Simulation summary

cubic Mo<sub>4</sub>GaTe<sub>4</sub>Se<sub>4</sub> (F-43m, no. 216), +1.5% equibiaxial strain in (001), other strain components zero by PBEsol (remark: doubtful: the smearing may have much effect on the result) => magnetization M 0.06 μB per atom
hexagonal Fe<sub>3</sub>Sn (P6<sub>3</sub>/mmc, no. 194) by mBEEF => magnetization M 1.86 μB per atom; vs measured: net moment 1.7 μB/atom (at 2 K, by SQUID magnetometry, on a single crystal)
cubic rubidium nickel fluoride by PBEsol => magnetization M 0.00 μB per atom; vs measured: RbNiF3 (6H, P63/mmc): saturation moment per atom 0.152 μB
monoclinic Ti<sub>2</sub>VSe<sub>6</sub> (C2/m, no. 12) by HSE06 => magnetization M 0.17 μB per atom